DFT results

Crystal; Symmetry; System; Functional; Remark; Result; experiment
BC8 silicon; -; -; SCC-DFTB (tight binding); -; "shear modulus (Hill average) 58.30 GPa; Young's modulus (Hill average) 146.6 GPa; energy relative to the Cmcm structure 73.59 meV/atom; Poisson's ratio (Hill average) 0.257; Vickers hardness (empirical estimate) 8.803 GPa; longitudinal speed of sound in a polycrystal 8.414 km/s"; "Si (Fd-3m): shear modulus = 64.1 GPa, Poisson's ratio = 0.223, microindentation hardness = 1150 kgf/mm², or 11.28 GPa, longitudinal speed of sound = 8430 m/s, or 8.43 km/s; Si (phase not stated): Young's modulus = 164 GPa (polycrystal, indentation modulus, as-grown fluidized-bed granules, nanoindentation)"
rhombohedral PbSiN2; R3m; -; PBE+D3(BJ); doubtful: the cell is unstable against strain in DFT; "elastic constant C11 258.8 GPa; elastic constant C12 81.69 GPa; elastic constant C13 4.18 GPa; elastic constant C33 61.67 GPa; elastic constant C44 -10.06 GPa"; -
VNbAs2Cl2; P2/m; +3% biaxial strain in the (010) plane; DFT (PBEsol); -; "lattice constant a 6.086 Å; lattice constant b 3.212 Å; lattice constant c 6.674 Å; density 5.094 g/cm³; mean distance to the nearest neighbour 2.465 Å; shortest distance from Cl to its first shell of neighbours 2.391 Å"; -
CaCu5-type YNi5; -; -; MACE-MPA-0 (machine-learned potential); -; formation energy -0.32 eV per atom; formation enthalpy = -204.6 kJ/mol (298 K, experimental value quoted from Pasturel et al.)
Sn2Si3CGe4; R3m; at 2 GPa; vdW-DF; -; density of states within about 0.2 eV of the Fermi level 0.109 states/eV per atom; -
orthorhombic FePtPdNi; Pmmm; -; vdW-DF-cx; -; volume 13.2 Å³ per atom; -
trigonal PtSb2 (platinum diantimonide); P-3m1; -; PBE+D3(BJ); -; "density of states within about 0.2 eV of the Fermi level 0.508 states/eV per atom; mean Fermi velocity 9.995 10⁵ m/s"; -
SiC; P3m1; +3% uniaxial strain along [0001], other dimensions held; DFT (PBEsol); -; electron effective mass 0.35 electron masses; unstrained SiC (α, wurtzite, P63mc): electron mass = 0.6 m_e
orthorhombic CsInI4; Cmmm; -; DFT (r2SCAN); -; "density 4.029 g/cm³; mean distance to the nearest neighbour 3.051 Å; lattice constant a 11.65 Å; lattice constant b 11.84 Å; lattice constant c 4.515 Å; mean distance from the In site to its 6 nearest neighbours 2.968 Å"; -
orthorhombic Al2In2BiAs2Sb; Pmm2; -; PET-OMAD-S (machine-learned potential); -; bulk modulus 50 GPa; -
rhombohedral InSb3S6; R3m; -; PBE+D3(BJ); -; calculated smallest direct gap 0.433 eV; -
orthorhombic TiTaAl4; Amm2; -; DFT (PBEsol); -; density of states within about 0.2 eV of the Fermi level 0.417 states/eV per atom; -